DFT results

Crystal, Symmetry, System, Method, Remark, Result, measured
RbNa₂CuO₂, I4/mmm, lattice fixed to that of CsNa₂CuO₂, DSH, -, theoretical VBM–CBM gap 5.2 eV, -
Rh3Ir, Pm-3m, "+3% uniaxial strain along [001], other dimensions held", HSE06 hybrid DFT, -, DOS near EF (about ±0.2 eV) 0.916 states/eV per atom; average Fermi velocity 6.303 10⁵ m/s; E(ε) − E(0) 18.93 meV/atom; applied uniaxial stress (σ > 0 for tension) 14.35 GPa, -
TaMnRh₂, P4/mmm, -, MACE-MPA-0 (machine-learned potential), without LO-TO splitting, top zone-centre optical mode 217 cm-1, -
YCuSnS3, Ama2, -, DFT (PBEsol), -, εs 31, -
Ge₈SiC, Imm2, -, PET-OMAD-S (machine-learned potential), -, lowest zone-center optical phonon frequency (negative if imaginary) 58.57 cm-1, -
Ga4Al4P3As5, Cm, on the lattice of In4Al4P3As5, HSE06 hybrid DFT, -, theoretical VBM–CBM gap 1.5 eV, -
Hf₂Ge, I4/mcm, -, BEEF-vdW, -, DOS near EF (about ±0.2 eV) 0.415 states/eV per atom, -
BeCd2ZnTe4, R3m, +1% biaxial strain in the (0001) plane, DFT (PBEsol), -, V/N 30 Å³/atom, -
MnFe7, Fm-3m, on the lattice of MnNi7, HSE06 hybrid DFT, without LO-TO splitting, top zone-centre optical mode 398 cm-1, -
zircon-type scandium vanadate, -, -, r2SCAN meta-GGA, without LO-TO splitting, top zone-centre optical mode 939 cm-1, "highest zone-centre phonon = 914.2 cm⁻¹ (powder, Raman)"
Ga2NP, P3m1, on the lattice of Ga2NAs, PET-OMat-S+D3(BJ) (machine-learned potential), without LO-TO splitting, top zone-centre optical mode 564 cm-1, -
Rb₆Cl₂I₃Br, C2, -, r2SCAN meta-GGA, -, "crystallographic density Dx 3.268 g/cm^3; ⟨dNN⟩ 3.426 Å; lattice parameter along the a axis 8.680 Å; lattice constant b 15.02 Å; c lattice constant 8.672 Å; ∠(a, c) of the conventional cell 110.2 °", -
BeHgMgTe₃, Imm2, -, DFT-LDA, -, theoretical Eg^dir 0.951 eV, -
aluminum arsenate, I4̄, "under biaxial strain of +3% in the (001) plane, other dimensions fixed", HSE06 hybrid DFT, -, theoretical VBM–CBM gap 6.3 eV, -
In₅N₄, R3̄m, -, r2SCAN+D3(BJ), -, lowest zone-center optical phonon frequency (negative if imaginary) 49.37 cm-1, -
Bi₃SbIn₄O₁₂, Pm, -, HSE12, doubtful, direction-averaged hole mass mh (harmonic mean) 2.912 m_0, -